{"compound": "La2MgO4", "space_group": "I4/mmm", "method": "PBEsol", "mass per unit volume [g/cm³]": 6.048, "mean NN distance [Å]": 2.231, "lattice parameter along the a axis [Å]": 4.053, "unit-cell parameter c [Å]": 12.23, "average of the 4 shortest interatomic distances from the Mg site [Å]": 2.027}
{"compound": "tetragonal NaSnSb", "space_group": "P4/nmm", "method": "PBEsol", "mass per unit volume [g/cm³]": 4.507, "mean NN distance [Å]": 3.060, "lattice parameter along the a axis [Å]": 5.417, "unit-cell parameter c [Å]": 6.616, "average of the 4 shortest interatomic distances from the Sn site [Å]": 3.032}
{"compound": "cubic Cs₂AgAlH₆", "space_group": "Fm3̄m", "method": "PBEsol", "mass per unit volume [g/cm³]": 4.824, "mean NN distance [Å]": 2.102, "lattice parameter along the a axis [Å]": 8.243, "average of the 6 shortest interatomic distances from the Ag site [Å]": 2.280}
{"compound": "trigonal HgCaOSe", "space_group": "P3m1", "method": "PBEsol", "mass per unit volume [g/cm³]": 6.023, "mean NN distance [Å]": 2.362, "lattice parameter along the a axis [Å]": 4.045, "unit-cell parameter c [Å]": 6.531, "average of the 3 shortest interatomic distances from the Ca site [Å]": 2.344}
{"compound": "tetragonal BaSrZr₂O₆", "space_group": "P4/mmm", "method": "PBE", "mass per unit volume [g/cm³]": 5.621, "mean NN distance [Å]": 2.267, "lattice parameter along the a axis [Å]": 4.205, "unit-cell parameter c [Å]": 8.410, "average of the 6 shortest interatomic distances from the Zr site [Å]": 2.103}
{"compound": "rock-salt scandium monophosphide", "lab value": "density 3.365 g/cm³ (NaCl type, powder, x-ray density), a = 5.312 Å (X-ray diffraction)", "method": "PBE", "mass per unit volume [g/cm³]": 3.359, "mean NN distance [Å]": 2.658, "lattice parameter along the a axis [Å]": 5.315, "average of the 6 shortest interatomic distances from the Sc site [Å]": 2.658}
{"compound": "L12 CoNi3", "space_group": "Pm-3m", "method": "PBEsol", "mass per unit volume [g/cm³]": 9.400, "mean NN distance [Å]": 2.448, "lattice parameter along the a axis [Å]": 3.463, "minimum Ni–neighbor distance d_min [Å]": 2.448}
{"compound": "PtCuAl2", "space_group": "P4mm", "method": "PBE", "mass per unit volume [g/cm³]": 8.884, "mean NN distance [Å]": 2.580, "lattice parameter along the a axis [Å]": 3.347, "unit-cell parameter c [Å]": 5.216, "average of the 10 shortest interatomic distances from the Pt site [Å]": 2.693}
{"compound": "orthorhombic Ti₃MoSi₄", "space_group": "Pmmm", "method": "r²SCAN", "mass per unit volume [g/cm³]": 5.070, "mean NN distance [Å]": 2.572, "lattice parameter along the a axis [Å]": 3.523, "b [Å]": 4.353, "unit-cell parameter c [Å]": 7.515, "average of the 12 shortest interatomic distances from the Mo site [Å]": 2.751}
{"compound": "rhombohedral GaAl₃N₂As₂", "space_group": "R3m", "method": "PBEsol", "mass per unit volume [g/cm³]": 4.283, "mean NN distance [Å]": 2.068, "lattice parameter along the a axis [Å]": 3.493, "unit-cell parameter c [Å]": 36.16, "average of the 4 shortest interatomic distances from the N site [Å]": 2.034}
{"compound": "hexagonal WPCl", "space_group": "P6̄m2", "method": "PBE+D3(BJ)", "mass per unit volume [g/cm³]": 8.190, "mean NN distance [Å]": 2.505, "lattice parameter along the a axis [Å]": 3.005, "unit-cell parameter c [Å]": 12.98, "average of the 3 shortest interatomic distances from the Cl site [Å]": 2.525}
{"compound": "tetragonal TaSiC₂", "space_group": "P4̄m2", "method": "PBE", "mass per unit volume [g/cm³]": 7.711, "mean NN distance [Å]": 1.980, "lattice parameter along the a axis [Å]": 3.235, "unit-cell parameter c [Å]": 4.795, "average of the 4 shortest interatomic distances from the Ta site [Å]": 2.087}
{"compound": "Sr2TiNbO6", "space_group": "Fm-3m", "system": "+1.5% uniaxial strain along [110]", "method": "PBEsol", "mass per unit volume [g/cm³]": 5.485, "mean NN distance [Å]": 2.133, "distance from niobium to the closest atom in its first coordination shell [Å]": 1.989, "largest Nb–ligand distance in the first coordination shell [Å]": 2.000, "mean transverse strain ε_trans [%]": -0.407}
{"compound": "cubic niobium monophosphide", "space_group": "F4̄3m", "lab value": "NbP (β-NbP): density 6.48 g/cm³", "method": "PBE", "mass per unit volume [g/cm³]": 4.740, "mean NN distance [Å]": 2.415, "lattice parameter along the a axis [Å]": 5.578, "minimum Nb–neighbor distance d_min [Å]": 2.415}
{"compound": "La4Bi3", "space_group": "I-43d", "method": "LDA", "mass per unit volume [g/cm³]": 8.736, "mean NN distance [Å]": 3.230, "lattice parameter along the a axis [Å]": 9.652, "average of the 9 shortest interatomic distances from the La site [Å]": 3.463}
{"compound": "Hf3TiN4", "space_group": "Imm2", "method": "r²SCAN", "mass per unit volume [g/cm³]": 11.99, "mean NN distance [Å]": 2.215, "lattice parameter along the a axis [Å]": 3.093, "b [Å]": 10.70, "unit-cell parameter c [Å]": 5.350, "average of the 6 shortest interatomic distances from the Ti site [Å]": 2.211}
{"compound": "cubic stannous sulfide", "space_group": "F4̄3m", "lab value": "SnS (herzenbergite, Pnma): density 5.197 g/cm³ (calculated from cell, X-ray)", "method": "PBEsol", "mass per unit volume [g/cm³]": 3.792, "mean NN distance [Å]": 2.778, "lattice parameter along the a axis [Å]": 6.416, "minimum Sn–neighbor distance d_min [Å]": 2.778}
{"compound": "cubic calcium metastannate", "lab value": "a = 3.8 Å (diffraction); CaSnO3 (perovskite type, Pnma): density 5.572 g/cm³ (X-ray cell volume)", "method": "LDA", "mass per unit volume [g/cm³]": 5.432, "mean NN distance [Å]": 2.157, "lattice parameter along the a axis [Å]": 3.984, "average of the 12 shortest interatomic distances from the Ca site [Å]": 2.817}
{"compound": "tetragonal Sr₂ZrPbO₆", "space_group": "P4/mmm", "method": "PBE", "mass per unit volume [g/cm³]": 6.273, "mean NN distance [Å]": 2.269, "lattice parameter along the a axis [Å]": 4.232, "unit-cell parameter c [Å]": 8.419, "average of the 6 shortest interatomic distances from the Zr site [Å]": 2.097}
{"compound": "monoclinic arsenious sulfide", "space_group": "C2/m", "lab value": "As2S3 (phase not stated): density 3.46 g/cm³", "method": "PBE+D3(BJ)", "mass per unit volume [g/cm³]": 4.008, "mean NN distance [Å]": 2.390, "lattice parameter along the a axis [Å]": 12.82, "b [Å]": 3.576, "unit-cell parameter c [Å]": 8.944, "angle β between the conventional lattice vectors a and c [°]": 95.98}
{"compound": "monoclinic Ir₃Co₂Al₅", "space_group": "C2/m", "method": "PBE", "mass per unit volume [g/cm³]": 10.59, "mean NN distance [Å]": 2.524, "lattice parameter along the a axis [Å]": 12.56, "b [Å]": 4.187, "unit-cell parameter c [Å]": 5.143, "angle β between the conventional lattice vectors a and c [°]": 106.0}
{"compound": "trigonal Ti₃Ta₃Al₂C₄", "space_group": "P3̄m1", "method": "PBEsol", "mass per unit volume [g/cm³]": 8.550, "mean NN distance [Å]": 2.247, "lattice parameter along the a axis [Å]": 3.080, "unit-cell parameter c [Å]": 18.64, "average distance from the Ta site to its first coordination shell [Å]": 2.180}
{"compound": "ThLa", "space_group": "Pm-3m", "method": "PBEsol", "mass per unit volume [g/cm³]": 9.682, "mean NN distance [Å]": 3.457, "lattice parameter along the a axis [Å]": 3.992, "average of the 8 shortest interatomic distances from the La site [Å]": 3.457}
{"compound": "tetragonal CoAgAl₂", "space_group": "P4/mmm", "system": "magnetic moments reversed on every other (100) plane", "method": "PBEsol", "mass per unit volume [g/cm³]": 6.742, "mean NN distance [Å]": 2.540}
{"compound": "rhombohedral In₂Ga₂AsP₃", "space_group": "R3m", "method": "PBE", "mass per unit volume [g/cm³]": 4.577, "mean NN distance [Å]": 2.464, "lattice parameter along the a axis [Å]": 4.091, "unit-cell parameter c [Å]": 40.33, "average of the 4 shortest interatomic distances from the P site [Å]": 2.482}
{"compound": "omega-phase zirconium", "lab value": "density 6.59 g/cm³ (ω), a = 5.036, c = 3.109 Å (ω, 298 K, metastable, recovered from high pressure)", "method": "PBE", "mass per unit volume [g/cm³]": 6.555, "mean NN distance [Å]": 2.990, "lattice parameter along the a axis [Å]": 5.042, "unit-cell parameter c [Å]": 3.149, "average distance from the Zr site to its first coordination shell [Å]": 3.216}
{"compound": "SnF2", "space_group": "Fm-3m", "lab value": "SnF2 (monoclinic, C2/c): density 4.87 g/cm³ (293 K)", "method": "PBE", "mass per unit volume [g/cm³]": 5.087, "mean NN distance [Å]": 2.552, "lattice parameter along the a axis [Å]": 5.893, "minimum Sn–neighbor distance d_min [Å]": 2.552}
{"compound": "SiGe", "space_group": "P63mc", "method": "PBEsol", "mass per unit volume [g/cm³]": 3.943, "mean NN distance [Å]": 2.394, "lattice parameter along the a axis [Å]": 3.912, "unit-cell parameter c [Å]": 19.20, "average of the 4 shortest interatomic distances from the Ge site [Å]": 2.397}
{"compound": "ScRh3C", "space_group": "Pm-3m", "lab value": "a = 4.017 Å (filled Cu3Au type, slightly carbon-deficient ScRh3C1-x, in equilibrium with Rh and C)", "method": "PBEsol", "mass per unit volume [g/cm³]": 9.166, "mean NN distance [Å]": 2.191, "lattice parameter along the a axis [Å]": 4.046, "average of the 12 shortest interatomic distances from the Sc site [Å]": 2.861}
{"compound": "Li3Zn", "space_group": "Fm-3m", "method": "LDA", "mass per unit volume [g/cm³]": 2.412, "mean NN distance [Å]": 2.681, "lattice parameter along the a axis [Å]": 6.192, "average of the 8 shortest interatomic distances from the Zn site [Å]": 2.681}
{"compound": "rhombohedral Sc₂PtPdBi₂", "space_group": "R3m", "method": "PBEsol", "mass per unit volume [g/cm³]": 10.08, "mean NN distance [Å]": 2.776, "lattice parameter along the a axis [Å]": 4.554, "unit-cell parameter c [Å]": 22.27, "average of the 4 shortest interatomic distances from the Sc site [Å]": 2.787}
{"compound": "tetragonal SnZrSe₄", "space_group": "I4̄", "method": "r²SCAN", "mass per unit volume [g/cm³]": 4.419, "mean NN distance [Å]": 2.547, "lattice parameter along the a axis [Å]": 6.023, "unit-cell parameter c [Å]": 10.89, "average of the 4 shortest interatomic distances from the Zr site [Å]": 2.550}